mBJ gives Mg2 O3 Zn1 [P-6m2, hexagonal] ((0001) in-plane biaxial strain of +1%, no out-of-plane cell relaxation) a mh* (harmonic average over directions) of 2.658 m₀.
r2SCAN gives rutile titanium dioxide [P4₂/mnm, tetragonal] (biaxial ε∥ = -2%, (001) plane) a mh* (harmonic average over directions) of 1.847 m₀, a strain energy per atom of 10.95 meV per atom and a mean biaxial stress (tension positive) of -8.224 GPa. Experimentally, unstrained TiO2 (anatase, I41/amd) has a hole mass of 0.8 m_e.
PBEsol predicts that Al1 Ga1 Sb2 [Cm, monoclinic] has a mh* (harmonic average over directions) of 0.102 m₀.
LDA predicts that Pb5Zr3Ti2O15 [R3m] (+2.4% biaxial strain in the (0001) plane, other dimensions held) has a mh* (harmonic average over directions) of 1.908 m₀.
PBEsol gives tantalum pentoxide (Ta₂O₅) [Cmmm, orthorhombic] ([100] axis strained by +4.5%, remaining dimensions unchanged) a mh* (harmonic average over directions) of 2.317 m₀, a strain energy per atom of 29.45 meV per atom and a σ_uniaxial (tensile > 0) of 14.78 GPa.
PBE predicts that Cs1 I6 Pb2 Rb1 [P4/mmm, tetragonal] has a mh* (harmonic average over directions) of 0.119 m₀.
PBEsol gives K2 Nb1 O6 Sb1 [Fm-3m, cubic] (remark: doubtful) a mh* (harmonic average over directions) of 1.335 m₀.
vdW-DF2 gives chromium trioxide (CrO₃) [Ama2, orthorhombic] ((001) in-plane biaxial strain of -3.6%, no out-of-plane cell relaxation) (remark: doubtful) a mh* (harmonic average over directions) of 2.309 m₀.
PBEsol gives CsPbI3 [Pm-3m] (on the lattice of CsPbBr3) a mh* (harmonic average over directions) of 0.033 m₀.
PBE gives Ba1 In2 O5 Sr1 [Cc, monoclinic] (ε_[100] = +1%, uniaxial) (remark: doubtful) a mh* (harmonic average over directions) of 0.763 m₀.
r2SCAN predicts that Ge1 Mg2 O6 Si1 [R3, rhombohedral] (biaxial ε∥ = -0.5%, (0001) plane) has a mh* (harmonic average over directions) of 2.056 m₀.
LDA gives cubic cesium lead bromide [Pm-3m, cubic] (biaxial ε∥ = -0.75%, (001) plane) a mh* (harmonic average over directions) of 0.101 m₀, a strain energy per atom of 1.063 meV per atom and a mean biaxial stress (tension positive) of -0.535 GPa. When unstrained CsPbBr3 (Pnma) is measured, the hole mass is 0.26 m_e (angle-resolved photoelectron spectroscopy).
r2SCAN predicts that K2 Nb1 O6 Ta1 [R3m, rhombohedral] (biaxial ε∥ = -1.5%, (0001) plane) (remark: doubtful) has a mh* (harmonic average over directions) of 1.422 m₀.
PBEsol gives Bi2 F8 Na1 Rb1 [P2/m, monoclinic] (remark: doubtful) a mh* (harmonic average over directions) of 2.429 m₀.
WC gives α-AlF3 [R-3c] (remark: doubtful) a mh* (harmonic average over directions) of 3.304 m₀.
PBEsol gives Li1 Na1 Nb2 O6 [R3, rhombohedral] ([0001], [11-20] shear strain component = +0.75%) a mh* (harmonic average over directions) of 2.646 m₀, a strain energy per atom of 0.093 meV per atom and a stress in shear of 0.344 GPa.